With PBE, we obtain for HfReS2Te2 (space group Imm2, No. 44) (-1% biaxial strain parallel to (001)) a volume of 24.8 Å³ per atom.
With PBEsol, we obtain for ZnS (space group P6_3mc, No. 186) a volume of 19.2 Å³ per atom. Measurements on it find a volume of 19.78 Å³/atom (16-layer polytype, diffraction).
Calculations on fcc Ti with r2SCAN yield a volume of 17.3 Å³ per atom. Experimentally, Ti (P63/mmc) has a volume of 17.66 Å³/atom (diffraction).
Calculations on ordered W0.5Mo0.5Se0.5Te1.5 (space group Pm, No. 6) with PET-OMAD-S (machine-learned potential) (remark: doubtful: it includes the strain energy of another functional's geometry) yield a ΔHf of -0.22 eV per atom.
With r2SCAN+D3(BJ), we obtain for ordered MoS1.25Se0.75 (space group P3m1, No. 156) (-1% biaxial strain parallel to (0001)) (remark: without LO-TO splitting) a top zone-centre optical mode of 472 cm-1.
Calculations on baddeleyite-type TaNO with PBE yield a volume of 10.9 Å³ per atom. Measurements on TaNO (P21/c) find a volume of 10.66 Å³/atom (diffraction).
Calculations on ZnBeSeTe (space group P3m1, No. 156) with MACE-MPA-0 (machine-learned potential) yield a lowest optical phonon frequency at Γ (imaginary shown as negative) of 65.11 cm-1.
With PET-OMat-S (machine-learned potential), we obtain for Ti3Ir3GeSi2 (space group P-62m, No. 189) a ΔHf of -0.86 eV per atom.
With r2SCAN, we obtain for matlockite-type SrFCl (space group P4/nmm) (-1.5% uniaxial strain along [100]) an effective mass of electrons of 0.54 m_0.
With PBE, we obtain for Al3Fe (space group Pm-3m, No. 221) (-1.2% biaxial strain parallel to (110)) (remark: doubtful) a volume of 13.5 Å³ per atom.
With rSCAN, we obtain for a sheet of InSbSTe2 (remark: doubtful) an E_vac − E_VBM of 5.71 eV.
Calculations on SrAl2PbO6 (space group P4/mmm, No. 123) with PBEsol yield a density of states within about 0.2 eV of the Fermi energy of 0.566 states/eV per atom.
Calculations on AlNbO4 (space group Pbcn, No. 60) (+2.4% biaxial strain parallel to (001)) with SevenNet-0 (machine-learned potential) yield an elastic strain energy of 12.59 meV atom⁻¹ and an avg. in-plane stress (+ = tension) of 7.865 GPa.
Calculations on NaBaCeAsO6 (space group F-43m, No. 216) with SCAN (remark: doubtful: it includes the strain energy of another functional's geometry) yield a ΔHf of -2.60 eV per atom.
With PBE, we obtain for Fe2Ga3Al3 (space group P2/m) (remark: doubtful: the gap is so narrow that the bands may be inverted) an effective mass of electrons of 1.05 m_0.
Calculations on Ti2Ru3RhAl2 (space group P4/mmm, No. 123) (-1% biaxial strain parallel to (001)) with r2SCAN yield a density of states within about 0.2 eV of the Fermi energy of 0.290 states/eV per atom, an elastic strain energy of 4.624 meV atom⁻¹ and an avg. in-plane stress (+ = tension) of -4.782 GPa.
With PBE, we obtain for Fe4Co4CN (space group P4/mmm, No. 123) (remark: doubtful: it includes the strain energy of another functional's geometry) a ΔHf of 0.08 eV per atom.
With PBE+D3(BJ), we obtain for In2GaSb3 (space group I-4m2) (remark: doubtful) a polycrystalline shear modulus in the Voigt-Reuss-Hill approximation of 20.85 GPa, a VRH Young's modulus of 53.94 GPa, a C11 of 74.31 GPa, a C12 of 22.18 GPa, a C13 of 33.90 GPa and a C33 of 63.17 GPa.
With HSE06@PBE, we obtain for NaBaZrBiO6 (space group I-4m2) a computed band gap of 2.80 eV.
With PBE, we obtain for Pb3SnTi2O9 (space group Pmm2, No. 25) (+3.6% biaxial strain parallel to (010)) a cell parameter a of 4.005 angstrom, a cell length b of 11.30 angstrom, a c of 5.068 angstrom, a calculated density of 7.097 g/cm^3, an average nearest-neighbour interatomic distance of 2.028 angstrom and a minimum distance from Pb to its nearest neighbors of 2.445 angstrom.
With PET-OMat-S (machine-learned potential), we obtain for TaWRu2 (space group Pmmm, No. 47) a volume of 15.5 Å³ per atom.
With PBEsol, we obtain for Cs (space group Im-3m) a density of states within about 0.2 eV of the Fermi energy of 1.274 states/eV per atom and a mean carrier speed at the Fermi energy of 5.328 10⁵ m/s.
Calculations on NiAg3 (space group Pm-3m, No. 221) with LAK yield a mean carrier speed at the Fermi energy of 5.279 10⁵ m/s.
Calculations on CaMg2Bi2 (space group P-3m1, No. 164) (under uniaxial strain of -4.5% in the [11-20] direction) with GW (G₀W₀@PBEsol) yield a computed Eg^dir of 1.020 eV.
With PBEsol, we obtain for MnFe2Ni9 (space group Cmmm, No. 65) (-0.5% biaxial strain parallel to (001)) a density of states within about 0.4 eV of the Fermi energy of 0.836 states/eV per atom, a spin polarization near the Fermi level of -33.38 %, a largest atomic spin magnetic moment of 3.215 Bohr magnetons, an elastic strain energy of 0.445 meV atom⁻¹ and an avg. in-plane stress (+ = tension) of -1.378 GPa.
With rev-vdW-DF2, we obtain for Ge2SbGaTe5 (space group P3m1, No. 156) a cell parameter a of 4.195 angstrom, a c of 16.77 angstrom, a calculated density of 6.334 g/cm^3, an average nearest-neighbour interatomic distance of 2.928 angstrom, a minimum distance from Te to its nearest neighbors of 2.783 angstrom and a longest Te–neighbour distance in the first coordination sphere of 3.186 angstrom.
Calculations on TaWAl6 (space group P4/mmm, No. 123) with r2SCAN yield a ΔHf of -0.25 eV per atom.
With SCAN, we obtain for MoRu2IrO8 (space group Pmmm) (remark: doubtful) a density of states within about 0.4 eV of the Fermi energy of 0.376 states/eV per atom, a spin polarization near the Fermi level of -7.37 % and a largest atomic spin magnetic moment of 1.079 Bohr magnetons.
Calculations on MoSeTe (space group P6_3mc, No. 186) with PBE+SOC yield an effective mass of electrons of 0.50 m_0.
Calculations on γ-AlH3 (-3% biaxial strain parallel to (010)) with PBEsol yield a volume of 9.1 Å³ per atom. Experiment gives unstrained AlH3 (Pnnm) a volume of 9.52 Å³/atom (293 K, diffraction).
Calculations on ZrNbCSi (space group R3m, No. 160) with PBEsol yield a density of states within about 0.2 eV of the Fermi energy of 0.665 states/eV per atom and a mean carrier speed at the Fermi energy of 3.654 10⁵ m/s.
Calculations on cubic perovskite CsCdF3 (space group Pm-3m) (-1% biaxial strain in the (001) plane) with PBEsol yield an effective mass of electrons of 0.39 m_0.